Ti2MoCN2 [P-3m1], +0.8% uniaxial strain along [1-100] by PBEsol → density of states within about 0.4 eV of the Fermi level 0.402 states/eV per atom, energy relative to the unstrained cell 0.777 meV/atom, uniaxial stress, positive in tension 3.405 GPa
Sr2TiRuO6 [I4/m], -2% isotropic strain within the (110) plane by SevenNet-0 (machine-learned potential) → volume 12.1 Å³ per atom
P [Cmce], P = 0.5 GPa by PBE+D3(BJ) → lattice constant a 3.332 Å, lattice constant b 10.13 Å, lattice constant c 4.107 Å, density 2.969 g/cm³, mean distance to the nearest neighbour 2.231 Å, shortest distance from P to its first shell of neighbours 2.231 Å; vs observed: P (A17 orthorhombic, Cmce): a = 3.314, b = 10.48, c = 4.375 Å (300 K, high-pressure powder XRD, on the paper's own axes); P (orthorhombic black, Cmce) at ambient pressure: density 2.69 g/cm³
BaIn2Al2 [Imm2], +2.4% isotropic strain within the (001) plane by PET-OMat-S (machine-learned potential) → volume 27.9 Å³ per atom
Zn2In2O5, isolated sheet, lattice fixed to that of Cd2In2O5 by RPBE → ionization energy 7.45 eV
ZrVC2 [R-3m] by PBE → formation energy -0.61 eV per atom
WRuN2 [P3m1] by PBEsol → lowest optical phonon at the zone centre (negative if imaginary) 86.03 cm⁻¹
Sn2GeSe3 [P-3m1], -2.25% isotropic strain within the (0001) plane by PBE → strain normal to the (0001) plane 2.098 %
La3PbN [Pm-3m], P = 1 GPa by PBE → lowest optical phonon at the zone centre (negative if imaginary) 74.75 cm⁻¹
Mo2S3Se [P3m1], -0.5% [11-20] uniaxial strain by LDA → computed band gap 0.61 eV; vs observed: Mo2S3Se (alloy, P63/mmc): optical gap 1.79 eV (1 layer, photoluminescence)
GeC, isolated sheet, uniaxially strained by +1.6% along a shortest lattice vector, transverse dimensions unchanged by MS2 → energy relative to the unstrained cell 5.762 meV/atom, uniaxial stress, positive in tension 2.579 N/m
Li3Fe3NbO8 [R-3m], +0.75% [0001] uniaxial strain by PBE → largest spin moment on one atom 3.865 μB, energy relative to the unstrained cell 0.139 meV/atom, uniaxial stress, positive in tension 0.940 GPa